First-principles data

formula & symmetry & case & functional & result & measured \\
\hline
half-Heusler LuNiBi & F-43m & -1.5% biaxial strain in the (001) plane, other dimensions held & GGA-PBE & energy relative to the unstrained cell 6.610 meV/atom; mean in-plane stress, positive in tension -3.256 GPa & - \\
lanthanum copper oxyselenide & P4/nmm & - & HSE & calculated band gap 2.70 eV & band gap 2.8 eV (powder, diffuse reflectance absorption edge) \\
AlInO3 & R3c & - & SevenNet-l3i5 (machine-learned potential) & volume 10.6 Å³ per atom & - \\
MgHgS$_{2}$ & P$\bar{4}$m2 & under biaxial strain of -2.4% in the (001) plane & GGA-PBEsol & calculated smallest direct gap 1.064 eV & - \\
Nb$_{3}$AsP$_{2}$ & Cc & - & optB88-vdW & volume 16.9 Å³ per atom & - \\
calcium orthostannate & Pbam & uniaxially strained by -1.5% along [001] & GGA-PBE & lowest optical phonon at the zone centre (negative if imaginary) 99.97 cm⁻¹ & - \\
Ba$_{2}$Y$_{2}$Fe$_{4}$O$_{11}$ & Cmmm & - & PBE+U & net magnetic moment 0.00 μB per atom & - \\
nickel diarsenide & Fm$\bar{3}$m & uniaxially strained by +0.5% along [110] & GGA-PBEsol & density of states within about 0.2 eV of the Fermi level 0.298 states/eV per atom; mean Fermi velocity 5.507 10⁵ m/s; energy relative to the unstrained cell 0.110 meV/atom; uniaxial stress, positive in tension 0.420 GPa & - \\